Simulation summary

r²SCAN+U run on K₂Ni₃F₈ [No. 12] (remark: the magnetic order is undecided) finished: net magnetization = 0.46 μB per atom
r²SCAN run on (110)-oriented stannite Cu₂BeSnS₄ surface (remark: may be polar) finished: surface energy = 0.55 J/m2
r²SCAN run on BaCoO₂ [No. 152] finished: volume per atom = 16.6 Å³ per atom [expt.: volume 16.62 Å³/atom (diffraction)]
r²SCAN+rVV10 run on (101)-oriented Tl₄SeI₂ surface [No. 64] (remark: perhaps lowered by a distortion) finished: surface energy = 0.15 J/m2
HSE06 run on SrAlSiN₃ [No. 4] finished: computed minimum vertical gap between the valence and conduction bands = 4.75 eV, computed band gap including spin-orbit coupling = 4.61 eV
r²SCAN run on (511̄)-oriented V₈MoCr₂ surface [No. 12] finished: surface energy = 2.60 J/m2
GW (G0W0 from r²SCAN) run on CaGe(BO₃)₂ [No. 148], start: r²SCAN finished: computed energy band gap = 7.88 eV
r²SCAN+U run on CuZnW2O8 [P1] finished: bulk modulus B_0 = 130 GPa